Calculated properties

Compound & Symmetry & Case & Theory & Remark & E$_{form}$ [eV/atom] & measured \\
\hline
NiCr$_{3}$ & Cmmm & - & HSE06 hybrid DFT & - & 0.9 & - \\
Ga$_{2}$Se$_{3}$ (gallium sesquiselenide) & R$\bar{3}$ & - & r2SCAN meta-GGA & - & -0.5 & Ga2Se3 (cubic, F-43m): formation enthalpy -408.8 kJ/mol (298 K) \\
Sc$_{2}$LaMg$_{3}$ & P4/mmm & - & mBEEF & - & -0.1 & - \\
RuSr$_{2}$Se$_{4}$ & I4/mmm & - & SCAN & doubtful: it includes the strain energy of another functional's geometry & -1.1 & - \\
ordered KGeBr$_{2}$I$_{0.5}$Cl$_{0.5}$ & Pm & - & GGA-PBEsol & - & -1.2 & - \\
Nb4Mo2Si3Ge & Immm & - & rev-vdW-DF2 & doubtful: it includes the strain energy of another functional's geometry & -0.4 & - \\
HfCu$_{2}$Cs$_{2}$Se$_{4}$ & C222 & - & vdW-DF3-opt1 & doubtful: it includes the strain energy of another functional's geometry & -1.0 & - \\
In$_{6}$AgZnAu$_{4}$Y$_{4}$Sr$_{2}$ & Imm2 & - & HSE06 hybrid DFT & - & -0.7 & - \\
Ga$_{4}$PAsBiSb & Pm & - & PET-MAD-S 1.6 (machine-learned potential) & - & -0.2 & - \\
CScMo & P3m1 & - & PET-OMat-S (machine-learned potential) & - & -0.3 & - \\
SnTiNbS$_{6}$ & P3m1 & - & PET-OMAD-S (machine-learned potential) & doubtful: it includes the strain energy of another functional's geometry & -0.9 & - \\
CaPbF$_{6}$ (calcium hexafluoroplumbate(IV)) & R$\bar{3}$ & - & r2SCAN meta-GGA & - & -2.8 & - \\
B6NP5 & Pmm2 & - & DFT-LDA & doubtful: it includes the strain energy of another functional's geometry & -0.4 & - \\
ordered Ta$_{0.25}$Nb$_{1.75}$N & P3m1 & - & HSE06 hybrid DFT & - & -0.9 & - \\
Pd$_{3}$Ti & Pmmn & - & PET-OMat-S (machine-learned potential) & - & -0.6 & Pd3Ti (P63/mmc): formation enthalpy -0.6737 eV/atom (powder, direct synthesis calorimetry) \\
BiCaSbB$_{2}$O$_{7}$ & R3 & - & SCAN & doubtful: it includes the strain energy of another functional's geometry & -2.2 & - \\
Pt$_{2}$Nb$_{3}$Ti$_{3}$ & Pmm2 & - & r2SCAN+SOC & - & -0.6 & - \\
Ba2SrAl2As4 & C2/m & - & N12 & - & -0.8 & - \\
Sc$_{5}$Sb$_{4}$Te & I4/m & - & GGA-PBEsol & - & -1.1 & - \\
Al$_{2}$PtRh$_{2}$IrMn$_{2}$ & I$\bar{4}$ & - & DFT-LDA & doubtful: it includes the strain energy of another functional's geometry & -0.5 & - \\
Mn$_{2}$NiRb$_{4}$O$_{6}$ & C2/m & - & PBE+U & - & -1.7 & - \\
Zr$_{2}$SiC & P6$_{3}$/mmc & - & GGA-PBEsol & - & -0.9 & - \\
Mg$_{5}$Ti$_{4}$Sc & P4/mmm & - & MS0 & doubtful: it includes the strain energy of another functional's geometry & 0.1 & - \\
Ga$_{5}$In$_{2}$PSb$_{6}$ & R3m & - & GGA-PBEsol & - & -0.1 & - \\
NbPSe & P4/nmm & - & HSE06 hybrid DFT & - & -0.7 & - \\
PdCo$_{4}$Mn & P2/m & - & GGA-PBEsol & - & 0.1 & - \\
LuY$_{3}$S$_{4}$Te$_{2}$ & P$\bar{1}$ & P-1 order with 43% unlike pairs & PET-OMAD-S+D3(BJ) (machine-learned potential) & - & -1.9 & - \\
ordered Cd$_{0.75}$Hg$_{0.25}$Se$_{0.25}$S$_{0.75}$ & Ima2 & - & r2SCAN meta-GGA & - & -0.6 & - \\
ordered Sb$_{2}$Se$_{0.25}$S$_{1.25}$Te$_{1.5}$ & Pm & - & vdW-DF-cx & doubtful: it includes the strain energy of another functional's geometry & -0.3 & - \\
AlZn$_{2}$LiSe$_{4}$ & I$\bar{4}$ & - & SCAN+rVV10 & doubtful: it includes the strain energy of another functional's geometry & -1.0 & - \\
La4Co2Cu & R-3m & - & GGA-PBEsol & - & 0.0 & - \\
Hf2Co6C & Fm-3m & spins ferromagnetic & DFT-LDA & doubtful: it includes the strain energy of another functional's geometry & -0.5 & - \\